At the WC level, Ta3GeSi5 (C2) (remark: doubtful: it includes the strain energy of another functional's geometry) shows a ΔHf of -0.50 eV per atom.
At the PBE+D3(BJ) level, GeSSe (P2/m) shows a ΔHf of -0.25 eV per atom.
At the PBE level, Al2Ga4As3NP2 (C2) shows a ΔHf of -0.39 eV per atom.
At the LDA level, GaIn2AlAs2P2 (Cmm2) shows a ΔHf of -0.32 eV per atom.
At the LDA level, Sn3SiGe5C9 (P31m) shows a ΔHf of 0.54 eV per atom.
At the SevenNet-0 (machine-learned potential) level, CdPbTe2 (R-3m) shows a ΔHf of -0.38 eV per atom.
At the PBEsol level, SnGe4SeTe4 (R3m) shows a ΔHf of -0.17 eV per atom.
According to PET-OMAD-S (machine-learned potential), an ultrathin sheet of Ga2SbAs (P4mm) (1L nanosheet) (remark: doubtful: it includes the strain energy of another functional's geometry) has a ΔHf of 0.07 eV per atom.
At the PBE+rVV10L level, InTi (P4/mmm) (remark: doubtful: it includes the strain energy of another functional's geometry) shows a ΔHf of -0.17 eV per atom.
At the MACE-MPA-0 (machine-learned potential) level, CoFeB (Pbcm) shows a ΔHf of -0.30 eV per atom.
At the rev-vdW-DF2 level, PtGeSb2Te5 (P3m1) shows a ΔHf of -0.10 eV per atom.
At the PET-OMat-S (machine-learned potential) level, a sheet of Pb2Pt2S3Se5 shows a ΔHf of -0.22 eV per atom.
According to LAK, Sn2GeSe6 (P-31m) (remark: doubtful: it includes the strain energy of another functional's geometry) has a ΔHf of -0.21 eV per atom.
According to PBE, Ni3IrGe2Si2 (Pm) has a ΔHf of -0.43 eV per atom.
According to PBE+D3(BJ), ZrHf2S5Se (P3m1) has a ΔHf of -1.62 eV per atom.
According to PBE+D3(BJ), a sheet of InGaSe2 (R3m) (1 layer) has a ΔHf of -0.43 eV per atom.
According to PBE, InAuSeTe (R3m) has a ΔHf of -0.26 eV per atom.
According to PBE+D4, Bi2Sb4Te5Se (P3m1) has a ΔHf of -0.16 eV per atom.
At the PBEsol level, PtNiCuAl3 (R3m) shows a ΔHf of -0.31 eV per atom.
According to rVV10, Sn4S5Se3 (R3m) has a ΔHf of -0.40 eV per atom.
At the PBEsol level, D019 Co3Nb (remark: doubtful: it includes the strain energy of another functional's geometry) shows a ΔHf of -0.15 eV per atom. Experimentally, Co3Nb (phase not stated) has a formation enthalpy of -0.153 eV/atom (298 K).
According to PBE+D3, Sb2SSeTe (R3m) has a ΔHf of -0.26 eV per atom.
According to r2SCAN+D4, Sb2SeTe2 (R3m) (remark: doubtful: it includes the strain energy of another functional's geometry) has a ΔHf of -0.16 eV per atom.
At the r2SCAN+rVV10 level, a sheet of Ge2Sc2Se5 (P-3m1) (1 layer) shows a ΔHf of -1.09 eV per atom.
According to PET-OMAD-S+D3(BJ) (machine-learned potential), Td-tantalum iridium telluride has a ΔHf of -0.31 eV per atom.
At the PBEsol level, low quartz (silica) (remark: doubtful: it includes the strain energy of another functional's geometry) shows a ΔHf of -2.88 eV per atom. When it is measured, the formation enthalpy is -910.6 kJ/mol (298.15 K, CODATA key value).
At the optB88-vdW level, SnGeSe2 (R3m) (remark: doubtful: it includes the strain energy of another functional's geometry) shows a ΔHf of -0.39 eV per atom.
According to PBEsol, CsSeO4 (I4_1/amd) has a ΔHf of -0.88 eV per atom.
According to LDA, NiCoB2 (Amm2) (remark: doubtful: it includes the strain energy of another functional's geometry) has a ΔHf of -0.35 eV per atom.
At the PBEsol level, NbTaCN (R3m) shows a ΔHf of -0.95 eV per atom.
At the PET-OMat-S (machine-learned potential) level, MnCdSeTe (R3m) (remark: not the ground state) shows a ΔHf of -0.38 eV per atom.
According to LDA, TlYMg (P-62m) (remark: doubtful: it includes the strain energy of another functional's geometry) has a ΔHf of -0.43 eV per atom.